First-principles data

With SevenNet-l3i5 (machine-learned potential), we obtain for trigonal Co2PbGe2 (P-3m1, trigonal) an elastic constant C11 of 109.3 GPa, an elastic constant C12 of 88.60 GPa, an elastic constant C13 of 80.32 GPa, an elastic constant C33 of 192.8 GPa and an elastic constant C44 of 7.63 GPa.

With r²SCAN, we obtain for Au2AgPd2Sn (P-4m2) a volume of 20.0 Å³ per atom.

With AM05, we obtain for BaRuGa3 (I4mm) (remark: doubtful: it includes the strain energy of another functional's geometry) a formation energy of -0.22 eV per atom.

With PBEsol, we obtain for Cu2Ag (Cmcm) a bulk modulus of 143 GPa.

With rSCAN, we obtain for hexagonal ZrPtZn (P-62m, hexagonal) (remark: doubtful: it includes the strain energy of another functional's geometry) a formation energy of -0.90 eV per atom.

With PBEsol, we obtain for tetragonal ordered Sc0.5Al0.5N (P4/mmm, tetragonal) (biaxial ε_∥ = +1.6%, (001) plane) a volume of 10.1 Å³ per atom.

Measurements on YVO4 (I41/amd) find a thermal conductivity of 7 W/(m K) (single crystal, along a, undoped, approximate literature average), a thermal conductivity of 8.9 W/(m K) (in the basal plane, 295 K, quasi-one-dimensional flash method) and a thermal conductivity of 9.5 W/(m K) (single crystal, along c, undoped, approximate literature average). With PET-OMAD-S (machine-learned potential), we obtain for YVO4 (I41/amd) a mean lattice thermal conductivity at 300 K of 7.628 W/(m K), a lattice thermal conductivity across the c axis at 300 K of 6.178 W/(m K), a lattice thermal conductivity along the c axis at 300 K of 10.53 W/(m K) and a mean lattice thermal conductivity at 300 K with a single isotope of each element of 7.639 W/(m K).

As measured, BeSe (zincblende, F-43m) has a smallest direct gap of 5.5 eV (direct gap at zone centre). With HSE06+D3(BJ), we obtain for BeSe (P-3m1) a theoretical smallest direct gap of 5.169 eV.

Calculations on tetragonal InGa2P2As (I-4m2, tetragonal) (at 1 gigapascals) with GFN1-xTB (tight binding) (remark: without LO-TO splitting) yield a highest zone-center phonon frequency of 344 cm⁻¹.

In experiments on unstrained WO3 (P21/c), the density is 7.16 g/cm³. In experiments on unstrained WO3 (P4/ncc), a = 5.288, c = 7.863 Å (diffraction). With r²SCAN, we obtain for alpha-WO3 (P4/ncc, tetragonal) (biaxial ε_∥ = +1%, (001) plane) a lattice constant a of 5.273 Å, a lattice constant c of 7.919 Å, a density of 6.995 g/cm³, a longest distance from O to its first shell of neighbours of 1.900 Å and a strain normal to the (001) plane of -0.353 %.

Calculations on hexagonal ScAg5 (P-62m, hexagonal) with PBEsol yield a density of states within about 0.2 eV of the Fermi level of 0.518 states/eV per atom, a shear modulus (Hill average) of 35.51 GPa, a Young's modulus (Hill average) of 96.21 GPa, an elastic constant C11 of 168.4 GPa, an elastic constant C12 of 98.54 GPa and an elastic constant C13 of 68.42 GPa.

With HSE06, we obtain for tetragonal Ag2CuIn (P4/mmm, tetragonal) a density of states within about 0.2 eV of the Fermi level of 0.230 states/eV per atom and a mean Fermi velocity of 14.47 10⁵ m/s.

Calculations on monoclinic MoV2N (C2/m, monoclinic) with PBEsol yield a density of states within about 0.2 eV of the Fermi level of 0.748 states/eV per atom, a mean Fermi velocity of 3.619 10⁵ m/s, a shear modulus (Hill average) of 115.0 GPa, a Young's modulus (Hill average) of 300.8 GPa, a Drude plasma energy (mean over directions) of 5.305 eV and a resistivity times mean free path, ρλ (mean over directions) of 7.576 10⁻¹⁶ Ω m².

As measured, unstrained CuGaSe2 (chalcopyrite, I-42d) has a highest zone-centre phonon of 273 cm⁻¹ (single crystal, E mode, Raman). With r²SCAN, we obtain for chalcopyrite CuGaSe2 (biaxial ε_∥ = +2.25%, (110) plane) (remark: without LO-TO splitting) a highest zone-center phonon frequency of 236 cm⁻¹.

In experiments on Cu2ZnSiS4 (Pmn21), the band gap is 3.25 eV (orthorhombic, wurtzite-derived). Calculations on orthorhombic Cu2ZnSiS4 with LMBJ yield a theoretical band gap of 2.13 eV.

Calculations on tetragonal ordered Mg0.2Cd0.8Se0.2S0.8 (I-4, tetragonal) with r2SCAN+D4 (remark: doubtful: it includes the strain energy of another functional's geometry) yield a formation energy of -0.98 eV per atom.

Calculations on monoclinic Na2MgZrSe4 (P2/m, monoclinic) (+1% biaxial strain in (010), no Poisson relaxation) with HSE12 yield a theoretical band gap of 1.77 eV.

Calculations on tetragonal AgZr6Al (P4/mmm, tetragonal) with BEEF-vdW yield a volume of 21.4 Å³ per atom.

Calculations on orthorhombic Lu2S2Te (Immm, orthorhombic) with optB88-vdW yield a mean electron effective mass of 0.33 electron masses.

With PBEsol, we obtain for CaZnO2 (R-3m) (on the lattice of SrZnO2) a theoretical smallest direct gap of 2.723 eV.

Calculations on monoclinic ordered In0.25Al0.75Sb0.5As0.5 (Cm, monoclinic) (biaxial ε_∥ = -0.8%, (010) plane) with r2SCAN+D4 yield a volume of 26.8 Å³ per atom.

Calculations on K3HCl2 (P-3m1) (+1.5% uniaxial strain along [11-20], other dimensions held) with r²SCAN yield a lowest optical phonon at the zone centre (negative if imaginary) of 65.73 cm⁻¹, a mean electronic relative permittivity of 2.331 and a long-wavelength refractive index (mean over directions) of 1.527.

With PBEsol, we obtain for monoclinic MoTiSiGe3 (C2, monoclinic) a lowest optical phonon at the zone centre (negative if imaginary) of 115.0 cm⁻¹.

Calculations on orthorhombic Y2S3 (Fddd, orthorhombic) (fixed Sc2S3 cell) with r²SCAN yield a mean distance to the nearest neighbour of 2.601 Å and a mean distance from the Y site to its 6 nearest neighbours of 2.630 Å.

Calculations on tetragonal MgIn3 (I4/mmm, tetragonal) (fixed TiIn3 cell) with r2SCAN+rVV10 yield a density of states within about 0.2 eV of the Fermi level of 0.345 states/eV per atom and a mean Fermi velocity of 14.32 10⁵ m/s.

With HSE06, we obtain for monoclinic HfSnO4 (P2/c, monoclinic) a theoretical smallest direct gap of 5.225 eV.

With PET-MAD-S 1.6 (machine-learned potential), we obtain for triclinic WTiZrSnS8 (P-1, triclinic) a volume of 22.0 Å³ per atom.

With PET-OMat-S (machine-learned potential), we obtain for cubic ZrNbV4 (F-43m, cubic) a longitudinal speed of sound in a polycrystal of 4.809 km/s, a transverse speed of sound in a polycrystal of 1.300 km/s and an elastic Debye temperature of 175.8 K.

As measured, unstrained MnCo2Si (L2_1 Heusler, Fm-3m) has a saturation moment per atom of 1.242 μB (5 K, SQUID magnetometry). Calculations on Heusler MnCo2Si (Fm-3m, cubic) (+4.5% biaxial strain in (110), no Poisson relaxation) with WC yield a net magnetic moment of 1.25 μB per atom.

Calculations on Sc6Lu2InS3 (C2/m) with r²SCAN yield a mean distance from the Lu site to its 6 nearest neighbours of 3.345 Å.

With PBEsol, we obtain for orthorhombic ZrTiCu (Imma, orthorhombic) a bulk modulus of 122 GPa.

Calculations on tetragonal Ti2CuPb (P4/mmm, tetragonal) with HSE12s yield an elastic constant C13 of 95.96 GPa, an elastic constant C33 of 170.3 GPa, an elastic constant C44 of 87.22 GPa, a Poisson's ratio (Hill average) of 0.286, a longitudinal speed of sound in a polycrystal of 4.601 km/s and a transverse speed of sound in a polycrystal of 2.517 km/s.